| compound | space group | case | functional | volume [Å³/atom] | measured |
|---|---|---|---|---|---|
| Na2Pd3O4 | Immm | - | r²SCAN+rVV10 | 12.0 | - |
| beta-GaS | P63/mmc | - | PET-OMat-S+D3(BJ) (machine-learned potential) | 21.3 | volume 21.57 Å³/atom (diffraction) |
| Cd5ZnS5Te | No. 8 | - | HSE06 | 23.7 | - |
| HfZrSe2Te2 | Pm | - | LDA | 25.4 | - |
| Zr2MoAu | No. 225 | +3% isotropic strain within the (001) plane | PBEsol | 19.0 | - |
| LiAuF4 | No. 12 | - | PBEsol | 13.2 | LiAuF4 (C2/c): volume 12.22 Å³/atom (diffraction) |
| In2Al2N3As | No. 35 | pressure: 3 GPa | PET-OMat-S (machine-learned potential) | 15.5 | - |
| In3GaP3As | No. 6 | -1.5% isotropic strain within the (001) plane | r²SCAN | 24.4 | - |
| Sr2Ag2S2Se | No. 12 | - | r²SCAN | 25.4 | - |
| Na2Al2S3Te | C2 | - | MACE-MPA-0 (machine-learned potential) | 25.4 | - |
| SrLaCo2N2 | No. 115 | - | PBEsol | 15.9 | - |
| IrAg7 | Fm-3m | +3% biaxial strain in the (001) plane | BEEF-vdW | 18.1 | - |
| In2SnTe5 | P1 | - | LDA | 36.7 | - |
| Zr2Si | No. 140 | - | PET-OMAD-S (machine-learned potential) | 18.8 | volume 19.29 Å³/atom (diffraction) |
| thortveitite (Sc2Si2O7) | C2/m | +2.4% biaxial strain in the (001) plane | SevenNet-l3i5 (machine-learned potential) | 12.1 | unstrained Sc2Si2O7 (C2/m): volume 11.47 Å³/atom (diffraction) |
| Au5Sn | No. 5 | - | PBEsol | 17.9 | Au5Sn (R32): volume 17.88 Å³/atom (diffraction) |